First-principles data

formula, space group, functional, remark, highest zone-center phonon [cm⁻¹], experiment
Mg6O7Zn, #139, PET-OMAD-S (machine-learned potential), without LO-TO splitting, 646, -
indium tantalate, #88, hybrid DFT (HSE06), without LO-TO splitting, 812, "InTaO4 (P2/c): highest zone-centre phonon 829 cm⁻¹ (powder, Raman scattering)"